Calculated properties

Task: estimate the PBE result for cubic Ag3Pd [Pm-3m, cubic].
Answer: cell parameter a 4.090 Å

Task: estimate the PBEsol result for an ultrathin sheet of CrOBr.
Answer: cell parameter a 3.258 Å, cell length b 3.838 Å, mean nearest-neighbor separation 2.130 Å, z_max − z_min of the atomic positions 5.327 Å and average distance between O and its 4 nearest neighbours 2.002 Å

Q: What does PBE give for TaNbAl6 [C2/m]?
A: The cell parameter a is 9.424 Å, the cell length b is 3.854 Å, the c lattice constant is 7.709 Å and the lattice parameter β (conventional cell) is 114.1 degrees.

Task: estimate the PBE result for a gallium atom occupying a silicon lattice site (8-fold site) in C49 TiSi2 (6.25% Ga-doped, under +1.5% (010) epitaxial strain).
Answer: cell parameter a 3.600 Å, cell length b 13.48 Å, c lattice constant 3.632 Å, mean dopant–neighbour distance over the 8 closest atoms 2.655 Å and relative change in volume per atom 0.342 %

Task: estimate the r2SCAN result for a silicon atom occupying a carbon lattice site in rhombohedral Zr2CN [R-3m, rhombohedral] (1 in every 8 substituted).
Answer: cell parameter a 3.325 Å, c lattice constant 32.52 Å, mean dopant–neighbour distance over the 6 closest atoms 2.476 Å and relative change in volume per atom 2.992 %

Task: estimate the PBEsol result for Co substituting for Fe (site 2 of 3) in NiFe [C2] (16.7% Co).
Answer: cell parameter a 4.299 Å, cell length b 7.452 Å, c lattice constant 4.300 Å, mean dopant–neighbour distance over the 12 closest atoms 2.475 Å and relative change in volume per atom -0.629 %

Q: What does r2SCAN give for tetragonal Sc4InN5 [I4/mmm, tetragonal]?
A: The cell parameter a is 3.200 Å, the c lattice constant is 22.74 Å, the D_calc is 5.199 g/cm3, the mean nearest-neighbor separation is 2.235 Å and the closest atom–atom distance is 2.211 Å.

Task: estimate the PBEsol result for orthorhombic Ta2O5 [Pbam, orthorhombic].
Answer: cell parameter a 5.702 Å, cell length b 11.96 Å, c lattice constant 3.572 Å, D_calc 6.024 g/cm3, mean nearest-neighbor separation 1.864 Å and average distance between Ta and its 5 nearest neighbours 1.925 Å
Experiment gives Ta2O5 (α, orthorhombic (low)) a density of 8.3 g/cm³.

Q: What does PBE give for trigonal SnSi2Ge3 [P3m1, trigonal]?
A: The cell parameter a is 4.088 Å and the c lattice constant is 20.32 Å.

Task: estimate the PBEsol result for hcp Y [P63/mmc].
Answer: cell parameter a 3.594 Å, c lattice constant 5.587 Å, D_calc 4.724 g/cm3, mean nearest-neighbor separation 3.480 Å and closest atom–atom distance 3.480 Å
As measured, it has a = 3.66 Å (hcp, 298 K) and a density of 4.469 g/cm³ (α, hcp).

Q: What does PBEsol give for rhombohedral Sc2InAlN4 [R-3m, rhombohedral]?
A: The cell parameter a is 3.142 Å, the c lattice constant is 30.33 Å, the D_calc is 5.529 g/cm3, the mean nearest-neighbor separation is 2.188 Å and the closest atom–atom distance is 2.134 Å.

Task: estimate the r2SCAN result for trigonal In2GaSbAs2 [P3m1, trigonal].
Answer: cell parameter a 4.324 Å and c lattice constant 21.27 Å

Task: estimate the PBEsol result for an antimony atom occupying a phosphorus lattice site in GaP (1 in every 16 substituted).
Answer: cell parameter a 5.477 Å, mean dopant–neighbour distance over the 4 closest atoms 2.561 Å and relative change in volume per atom 2.239 %

Q: What does PBE+D3(BJ) give for 2H-WSSe [P63mc]?
A: The cell parameter a is 3.216 Å, the c lattice constant is 12.44 Å, the D_calc is 8.793 g/cm3, the mean nearest-neighbor separation is 2.452 Å and the average interlayer spacing is 6.218 Å.

Q: What does PBEsol give for trigonal Al2Cu [P-3m1, trigonal]?
A: The cell parameter a is 2.842 Å and the c lattice constant is 6.162 Å.

Q: What does PBEsol give for rutile GeO2?
A: The cell parameter a is 4.426 Å, the c lattice constant is 2.887 Å, the D_calc is 6.144 g/cm3, the mean nearest-neighbor separation is 1.885 Å and the closest atom–atom distance is 1.885 Å.
Measurements on it find a = 4.395, c = 2.859 Å (diffraction) and a density of 6.28 g/cm³ (argutite, from X-ray cell).